Calculated properties

crystal	symmetry	system	measured	theory	result
K₂PbBiSb	No. 46	-	-	PET-MAD-S 1.6 (machine-learned potential)	compression modulus 13 GPa
NaAuPbTe₂	No. 13	-	-	optB88-vdW	cell volume per atom 33 Å3/atom
TiAg3	P63/mmc	+2% biaxial strain in the (0001) plane	-	optB88-vdW	near-Fermi-level density of states (DOS, window half-width ≈ 0.2 eV) 1.025 states/eV per atom; spin polarization around the Fermi energy 25.49 %; largest single-site spin moment (m_max) 0.776 μB
Ba₂BiTaO₆	No. 12	+2% uniaxial strain along [001]	Ba2BiTaO6 (R-3): band gap 3.2 eV (film, 40 nm, optical absorption)	GLLB-SC	calculated energy gap 4.2 eV